DFT results

Crystal & Space group & Theory & ε$_∞$ (r2SCAN) & measured \\
\hline
Li2O & Fm-3m & r2SCAN & 2.74 & electronic permittivity 2.68 (infrared reflectivity) \\
tetragonal Ba$_2$Ca$_2$As$_2$O & I4/mmm & r2SCAN & 7.44 & - \\
trigonal BaMg$_2$Bi$_2$ & P$\bar{3}$m1 & r2SCAN & 10.51 & - \\
orthorhombic Pb$_3$ZrF$_{10}$ & Cmcm & r2SCAN & 3.14 & - \\
tetragonal Cu$_2$AlBS$_4$ & I$\bar{4}$ & r2SCAN & 6.82 & - \\
KBiF4 & I41/amd & r2SCAN & 2.67 & - \\
hexagonal RbAgSe & P6$_3$/mmc & r2SCAN & 6.44 & - \\
monoclinic LuMg$_2$TaN$_4$ & P2/c & r2SCAN & 7.92 & - \\
CaAl2SiO6 & Cc & r2SCAN & 3.00 & - \\
MoO3 & Cmcm & r2SCAN & 7.09 & MoO3 (Pnma): electronic permittivity 5.31 \\
rhombohedral SrNiF$_6$ & R$\bar{3}$m & r2SCAN & 3.04 & - \\
monoclinic LuCl$_3$ (lutetium chloride) & C2/m & r2SCAN & 2.75 & - \\
tetragonal RbAgC$_2$ & P4/mmm & r2SCAN & 3.16 & - \\
tetragonal PTeO$_4$F & P4/n & r2SCAN & 3.09 & - \\
Kurrol's salt (NaPO3) & P21/c & r2SCAN & 2.27 & - \\
orthorhombic Cs$_2$PbO$_3$ & Cmcm & r2SCAN & 3.73 & - \\